Computed values

DFT-r2SCAN run on AlGa3InSb5 (R3m), biaxial ε_∥ = -1%, (0001) plane (remark: without LO-TO splitting) finished: highest zone-center phonon frequency = 325 cm⁻¹
MACE-MPA-0 (machine-learned potential) run on Zr2CaSO8 (Cmmm) (remark: without LO-TO splitting) finished: highest zone-center phonon frequency = 734 cm⁻¹
r²SCAN+D3(BJ) run on PtSnS3Se (Cm), uniaxial strain ∥ [001]: +3%, transverse dimensions constant (remark: without LO-TO splitting) finished: highest zone-center phonon frequency = 326 cm⁻¹
DFT-PBEsol run on β-HgS, +1.2% [110]/[001] shear strain (remark: without LO-TO splitting) finished: highest zone-center phonon frequency = 172 cm⁻¹ [experimental value: HgS (F-43m): highest zone-centre phonon = 177 cm⁻¹ (film, optical spectra)]
DFT-PBEsol run on Cu3SrBaO5 (Amm2), biaxial ε_∥ = -3%, (001) plane (remark: without LO-TO splitting) finished: highest zone-center phonon frequency = 606 cm⁻¹
GAM run on CdZnHgMgTe4 (Cm) (remark: without LO-TO splitting) finished: highest zone-center phonon frequency = 228 cm⁻¹
PET-OMat-S (machine-learned potential) run on Co2C (Pnnm), -2.25% biaxial strain in the (001) plane, other dimensions held (remark: without LO-TO splitting) finished: highest zone-center phonon frequency = 724 cm⁻¹
r²SCAN+D3(BJ) run on SO2 (P2_12_12_1), at p = 4 GPa (remark: without LO-TO splitting) finished: highest zone-center phonon frequency = 1324 cm⁻¹ [experimental value: SO2 (Aea2) at ambient pressure: highest zone-centre phonon = 1322 cm⁻¹ (infrared absorption)]
DFT-HSE06 run on Zn2CuMgSe4 (I-42m) (remark: without LO-TO splitting) finished: highest zone-center phonon frequency = 273 cm⁻¹
DFT-PBEsol run on MgSiN2 (R3m) (remark: without LO-TO splitting) finished: highest zone-center phonon frequency = 1045 cm⁻¹ [experimental value: MgSiN2 (wurtzite-derived orthorhombic, Pna21): highest zone-centre phonon = 1026 cm⁻¹ (powder, Raman)]
MACE-MPA-0 (machine-learned potential) run on Ga2SbS4 (I4/m) (remark: without LO-TO splitting) finished: highest zone-center phonon frequency = 372 cm⁻¹
PET-MAD-S 1.6 (machine-learned potential) run on SnY2La (P4/mmm) (remark: without LO-TO splitting) finished: highest zone-center phonon frequency = 142 cm⁻¹
DFT-PBEsol run on Ti2HfN (Cmmm) (remark: without LO-TO splitting) finished: highest zone-center phonon frequency = 665 cm⁻¹
DFT-r2SCAN run on Li2SiSe3 (Cc), using the Li2SiS3 cell parameters (remark: without LO-TO splitting) finished: highest zone-center phonon frequency = 514 cm⁻¹
EAM (force field) run on AlMo2Ti (Ama2) (remark: without LO-TO splitting) finished: highest zone-center phonon frequency = 374 cm⁻¹
DFT-r2SCAN run on MoBa3O6 (C2/m), biaxial ε_∥ = +0.75%, (001) plane (remark: without LO-TO splitting) finished: highest zone-center phonon frequency = 757 cm⁻¹